First-principles data

The (010) face of calcium acetylide-II (8.2 Å thick layer) was studied in HSE06@PBE, where its ionization potential equals 6.20 eV. Within DFT (PBEsol), neutral V_N in In2AlNAs2 (space group Imm2) (30-atom supercell) is found to have a near-Fermi-level density of states (DOS, window half-width ≈ 0.4 eV) of 0.187 states/eV per atom. The (11-20) face of CoCu (space group P-6m2) (4.9 Å thick layer) was studied in WC, where its total magnetic moment per atom equals 0.83 μ_B/atom. Ge_P in gallium(III) phosphide (space group I-4m2) (+2.4% biaxial strain in the (001) plane, 1/16 doping) was studied in DFT (PBE), where its cell parameter a equals 3.985 Å, its unit cell dimension c equals 5.422 Å, its avg. dopant–NN distance (4 neighbors) equals 2.447 Å and its relative change in volume per atom equals 0.510 %. The (100) face of B3As2Sb (space group Imm2) (6.9 Å thick layer) was studied in DFT (PBE), where its ionization potential equals 5.08 eV. VMoN2 (space group P-3m1) was studied in r2SCAN+rVV10, where its near-Fermi-level density of states (DOS, window half-width ≈ 0.4 eV) equals 0.437 states/eV per atom. Within HSEsol, the (010) face of Sn2Sb2Te5 (space group Cm) (12.4 Å thick layer) is found to have an ionization potential of 4.87 eV. Within DFT (PBEsol), CaCuAlSb2 (space group P3m1) (remark: without LO-TO splitting) is found to have an ω_max(Γ) of 314 cm⁻¹. The (10-10) face of Hf2ZrC3 (space group P-3m1) (11.3 Å thick layer) was studied in DFT (PBE), where its E_vac − EF equals 3.80 eV. Within DFT (PBEsol), ordered Mg0.25Cd0.25Zn0.5O (space group I4/mmm) is found to have a B0 of 166 GPa. Within GLLB-SC, a two-dimensional crystal of delta-gallium(II) selenide (layer number N = 1) is found to have a me* of 0.17 m0. Within DFT (PBEsol), rutile TiO2 (space group P42/mnm) is found to have a calculated smallest direct gap of 1.813 eV. Measurements on it find a smallest direct gap of 3.2 eV (rutile). Within PBE+rVV10L, Bi substituting for Te (next to 3 Ta) in ScTaSe2Te2 (space group P3m1) (12.5% Bi) is found to have a near-Fermi-level density of states (DOS, window half-width ≈ 0.4 eV) of 0.507 states/eV per atom. Within r2SCAN meta-GGA, YIn2Ga9N12 (space group P1) is found to have an enthalpy of formation of -0.58 eV/atom. A two-dimensional crystal of GaTeCl (space group Pnnm) (2-layer-thick film) was studied in r2SCAN+D3(BJ), where its reciprocal of the direction-averaged inverse hole effective mass equals 0.326 m0. Within DFT (PBEsol), Ge_N (site 2 of 5) in Ga6N5P (space group P3m1) (sublattice concentration 1/15) is found to have a substitution energy E_sub of 3.65 eV. ScInO3 (space group R-3) was studied in DFT (PBEsol), where its calculated band gap Eg equals 3.26 eV. Within DFT (PBEsol), the (010) face of ordered Sn0.5Ge0.25Si0.25 (space group Cm) (11.0 Å thick layer) is found to have an E_vac − EF of 4.14 eV. Cl_Se (site 1 of 3) in HfSnSe3Te (space group P3m1) (Cl doping level: 16.7%) was studied in DFT-LDA, where its near-Fermi-level density of states (DOS, window half-width ≈ 0.4 eV) equals 0.286 states/eV per atom. Within DFT (PBEsol), ordered Cd0.75Hg0.25S0.25Te0.75 (space group R3m) (remark: doubtful: the gap is so narrow that the bands may be inverted) is found to have a reciprocal of the direction-averaged inverse hole effective mass of 0.076 m0. Within DFT (PBE), the (110) surface of zinc-blende AlP (space group F-43m) (9.7 Å film) is found to have a mean NN distance of 2.358 Å, a z_max − z_min of the slab's atomic positions of 8.151 Å and a smallest interatomic separation of 2.333 Å. Within DFT-LDA, the (11-20) surface of CuPt-ordered Ga2PAs (space group R3m) (7.8 Å film) is found to have an ionization potential of 5.31 eV. rhombohedral molybdenum disulphide was studied in r2SCAN+D3(BJ), where its reciprocal of the direction-averaged inverse hole effective mass equals 0.707 m0. As measured, MoS2 (2H, P63/mmc) has a hole mass of 0.8 m_e (in the basal plane, 20 K, ARPES). Pt3Al (space group P4/mbm) was studied in PW91, where its near-Fermi-level density of states (DOS, window half-width ≈ 0.4 eV) equals 0.540 states/eV per atom.